First-principles data

According to HSE03, the copper indium tin oxide CuInSn2O6 (Pmm2) (ε_[001] = -1.2%, uniaxial) has a net magnetic moment of 0.0 μB per atom.
At the DFT (PBEsol) level, InBP2 (R3m) (at 4.5 GPa) shows a change in volume of -5.148 %.
According to DFT (PBE), half-Heusler PtHfGe has a lattice constant a of 6.171 Å, a density of 12.61 g/cm³ and a mean distance to the nearest neighbour of 2.672 Å.
At the PBE0@PBE level, ordered GaTe0.25Se0.75 (P2/m) shows a calculated band gap of 2.1 eV.
At the DFT (r2SCAN) level, the cesium lithium gold chloride CsLiAu2Cl6 (I-4m2) (at 1.5 GPa) shows a volume of 27 Å³ per atom.
Experiment gives NiO (R-3m) an ordered moment of 2 μB (rhombohedral, for Ni, neutron diffraction). According to PBE+U, the nickel oxide NiO (R-3m) has a largest spin moment on one atom of 1.750 μB.
According to DFT (PBEsol), a sheet of TaSnSe4 has a density of states within about 0.2 eV of the Fermi level of 0.421 states/eV per atom.
According to PET-OMat-S (machine-learned potential), PtPdGeSi (Pm) (-2% uniaxial strain along [100]) has a volume of 16 Å³ per atom.
At the DFT (PBE) level, SnHfSe4 (Cmmm) shows a density of states within about 0.2 eV of the Fermi level of 0.204 states/eV per atom.
At the DFT (PBEsol) level, ZrTiN2O (Cm) (-0.8% uniaxial strain along [100]) shows a longest distance from Zr to its first shell of neighbours of 2.443 Å and a mean transverse strain of 0.315 %.
When PbFCl (P4/nmm) is measured, the band gap is 5.2 eV (single crystal, reflection spectroscopy). According to GW (G₀W₀@PBE), matlockite (PbFCl) (P4/nmm) has a calculated band gap of 4.8 eV.
According to PET-MAD-S 1.6 (machine-learned potential), the gallium aluminum antimonide GaAl2Sb3 (I-4m2) has a volume of 29 Å³ per atom.
According to DFT (r2SCAN), ordered Ga0.5Al0.5Sb (Cm) has a mean electron effective mass of 0.09 electron masses.
According to BLYP, VNbTaHfO8 (Cmm2) has a largest spin moment on one atom of 2.241 μB.
At the PET-OMat-S (machine-learned potential) level, CoPd (P-6m2) (-2.4% uniaxial strain along [11-20]) shows a volume of 13 Å³ per atom.
As measured, NaNbO2 (P63/mmc) has a volume of 11.01 Å³/atom (diffraction). At the DFT (PBEsol) level, the sodium niobium oxide NaNbO2 (P63/mmc) shows a volume of 11 Å³ per atom.
According to PET-MAD-S 1.6 (machine-learned potential), the titanium tungsten oxide TiWO5 (I4mm) (remark: without LO-TO splitting) has a highest zone-center phonon frequency of 1023 cm⁻¹.
According to DFT (r2SCAN), intermetallic PtHg2 (P4/mmm) has a lowest optical phonon at the zone centre (negative if imaginary) of 51.37 cm⁻¹.
According to HSE06@PBE, the lanthanum yttrium oxide LaYO3 (P3m1) has a calculated band gap of 5.9 eV.
At the GLLB-SC level, MoWS2Se2 (P3m1) shows a hole mass (harmonic mean over directions) of 0.781 m_e.
According to revPBE, NiCu (Pm-3m) has a calculated band gap of 0.0 eV.
According to DFT-LDA, VAlAs2I2 (Cm) (ε_[010] = -3%, uniaxial) has a net magnetic moment of 0.0 μB per atom.
According to DFT (r2SCAN), Al2Ti5C3 MAX phase (ε_biax = +2% in the (0001) plane) has a calculated band gap of 0.0 eV.
According to DFT (PBEsol), intermetallic Sc2ZnPb (P4/mmm) (ε_[100] = +4.5%, uniaxial) has a density of states within about 0.2 eV of the Fermi level of 0.692 states/eV per atom, a mean Fermi velocity of 3.009 10⁵ m/s, an energy relative to the unstrained cell of 0.621 meV/atom and a uniaxial stress, positive in tension of -0.353 GPa.